{"formula": "Ge2BiSb3Te8", "sg": "Pm", "xc": "DFT (PBEsol)", "length of lattice vector a [Å]": 7.346, "b-axis lattice constant [Å]": 4.272, "unit cell dimension c [Å]": 13.38}
{"formula": "HfTiSi4", "sg": "F222", "case": "neutral Si vacancy (14-fold site), 36-atom cell, from the pure elements", "xc": "r2SCAN meta-GGA", "remark": "doubtful: it includes the strain energy of another functional's geometry", "formation energy E_f [eV]": 2.16}
{"formula": "Ga3PAs2", "sg": "P3m1", "case": "point defect Be_Ga (next to 3 As and 1 P), sublattice concentration 1/12", "xc": "DFT (PBE)", "length of lattice vector a [Å]": 3.963, "unit cell dimension c [Å]": 9.759, "mean dopant–neighbour distance over the 4 closest atoms [Å]": 2.263, "volume change per atom [%]": -2.683}
{"formula": "fcc Ni(001)", "case": "8.8 Å thick film", "xc": "DFT (PBEsol)", "net spin moment [μ_B/atom]": 0.68}
{"formula": "Pb8Se5S3", "case": "sheet", "xc": "revTPSS", "electron affinity χ [eV]": 2.96}
{"formula": "Ta2VC3 (tantalum vanadium carbide)", "sg": "P-3m1", "case": "neutral point defect Vac_C (next to 3 Ta and 3 V), 24-atom host supercell", "xc": "DFT (PBE)", "average displacement of first-nearest-neighbor atoms away from the defect site [Å]": 0.070, "maximum host-atom displacement [Å]": 0.118}
{"formula": "Pb2SnSe3", "sg": "P-3m1", "case": "(11-20) surface, 8.6 Å film", "xc": "vdW-DF-cx", "electron affinity χ [eV]": 3.71}
{"formula": "MgZn3O4 (magnesium zinc oxide)", "sg": "P3m1", "case": "point defect Cl_O (site 1 of 4), sublattice concentration 1/16", "xc": "DFT-LDA", "calculated largest eigenvalue gap in the neighborhood of the Fermi level [eV]": 0.946, "calculated HOMO-LUMO gap [eV]": 0.000, "lab value": "Mg0.25Zn0.75O (alloy, wurtzite, P63mc): band gap = 3.8 eV (film, 300 K, optical absorption)"}
{"formula": "C54-TiSi2(001)", "case": "4.2 Å thick film", "xc": "vdW-DF-cx", "work function [eV]": 4.14, "lab value": "TiSi2 (Fddd): work function = 4 eV (approximate mid-value of reported values)"}
{"formula": "NiLiOS(11-20)", "sg": "R3m", "case": "9.1 Å thick film", "xc": "DFT (PBEsol)", "calculated Eg [eV]": 0.00}
{"formula": "half-Heusler PtHfGe", "xc": "DFT (PBEsol)", "bulk modulus [GPa]": 164}
{"formula": "CdMg4ZnSe6 (cadmium magnesium zinc selenide)", "sg": "P3m1", "xc": "SevenNet-0 (machine-learned potential)", "GH [GPa]": 17.84, "E_VRH [GPa]": 47.53, "c11 [GPa]": 72.74, "c12 [GPa]": 37.71, "c13 [GPa]": 31.68, "c33 [GPa]": 77.01}
{"formula": "La-Bi compound LaBi", "case": "(001) film, thickness ≈ 10 Å, Lu substituted for the outermost La", "xc": "PW91", "work function [eV]": 4.21}
{"formula": "Co2Pd", "sg": "P-3m1", "case": "(11-20) surface, 6.6 Å film", "xc": "r2SCAN meta-GGA", "work function [eV]": 4.47}
{"formula": "Mg3ZnO4 (magnesium zinc oxide)", "sg": "Pm-3m", "xc": "DFT (PBE)", "static k value": 13.8}
{"formula": "Zn2PI", "sg": "R3m", "case": "sheet, 3L", "xc": "PBE+D3(BJ)", "remark": "doubtful", "electron affinity χ [eV]": 2.98}
{"formula": "Ga4CdAs4S(11-20)", "sg": "R3m", "case": "6.0 Å thick film", "xc": "PET-OMat-S (machine-learned potential)", "surface energy γ [J m-2]": 0.53}
{"formula": "Nb2C (niobium carbide)", "sg": "P-3m1", "case": "(10-10)-oriented surface, 10.9 Å thick film", "xc": "DFT-LDA", "work function [eV]": 3.53}
{"formula": "La-Bi-Pb compound LaBiPb2", "sg": "P4/mmm", "xc": "DFT (PBEsol)", "remark": "doubtful: the cell and its end members may not have kept one structure", "excess enthalpy over a mechanical mixture of Pm-3m LaPb3 and Pm-3m LaBi3 [meV/atom]": 11.32}
{"formula": "SnSi3 (tin silicide)", "sg": "P3m1", "case": "(11-20)-oriented surface, 6.0 Å layer with hydrogen surface passivation", "xc": "DFT (PBEsol)", "calculated minimum vertical band gap [eV]": 2.312}
{"formula": "ScGaO3 (scandium gallium oxide)", "sg": "C2/m", "case": "point defect N_O (next to 1 Ga and 2 Sc), doped with 16.7% nitrogen", "xc": "DFT (PBE)", "net spin magnetic moment per cell [Bohr magnetons]": 1, "max. atomic spin moment ms [Bohr magnetons]": 0.283}
{"formula": "SnSb2Se2Te2", "sg": "R3m", "xc": "DFT-LDA", "remark": "doubtful: the gap is so narrow that the bands may be crossed or inverted", "calculated minimum vertical band gap [eV]": 0.082}
{"formula": "TiSiO4", "sg": "P2_1", "xc": "HSE06 hybrid DFT", "calculated Eg [eV]": 5.82}
{"formula": "TiSSe", "sg": "P6_3mc", "xc": "DFT-LDA", "remark": "doubtful", "DOS within ~0.2 eV of EF [states/eV per atom]": 0.278}
{"formula": "PtPdNi2Si2 (platinum palladium nickel silicide)", "sg": "P3m1", "case": "(11-20)-oriented surface, 5.8 Å thick film", "xc": "r2SCAN meta-GGA", "DOS within ~0.2 eV of EF [states/eV per atom]": 0.494}
{"formula": "C11b Cr2Al", "sg": "I4/mmm", "case": "(110) surface, 6.2 Å film", "xc": "DFT (PBEsol)", "remark": "doubtful", "surface energy γ [J m-2]": 2.61}
{"formula": "wurtzite MgO", "sg": "P63mc", "xc": "DFT (PBE)", "length of lattice vector a [Å]": 3.312, "unit cell dimension c [Å]": 5.112, "density ρ [g/cm^3]": 2.756, "avg. NN distance rNN [Å]": 1.990, "average nearest-neighbor distance around Mg (CN = 4) [Å]": 1.994, "lab value": "MgO (periclase, Fm-3m): density = 3.58 g/cm³ (298 K)"}
{"formula": "Rb2BrI", "sg": "P4/mmm", "xc": "DFT (PBEsol)", "volume [Å3/atom]": 44.6}
{"formula": "Pd-Ni compound PdNi3", "sg": "Pmmn", "xc": "MEAM (force field)", "GH [GPa]": 75.73, "E_VRH [GPa]": 200.1, "ν_VRH": 0.321, "longitudinal sound speed in the polycrystalline material [km/s]": 5.442, "transverse elastic wave velocity in the polycrystal [km/s]": 2.793, "elastic Debye temperature θD [K]": 405.9}
{"formula": "beta-Si3N4", "sg": "P63/m", "case": "(0001) surface, 7.3 Å film", "xc": "DFT-LDA", "electron affinity χ [eV]": 4.15, "lab value": "Si3N4 (amorphous): electron affinity = 2.1 eV"}
{"formula": "diamond-cubic Ge", "sg": "Fd-3m", "xc": "r2SCAN meta-GGA", "bulk modulus [GPa]": 71, "lab value": "bulk modulus = 76 GPa (isotropic aggregate from single-crystal elastic data)"}
{"formula": "CaMnAsBi", "sg": "I-4m2", "case": "point defect Fe_Mn, 1 in every 10, with +3% equibiaxial strain parallel to (001) in the ordered crystal's frame", "xc": "DFT (PBE)", "length of lattice vector a [Å]": 4.465, "unit cell dimension c [Å]": 20.20, "mean dopant–neighbour distance over the 4 closest atoms [Å]": 2.522, "volume change per atom [%]": -0.435}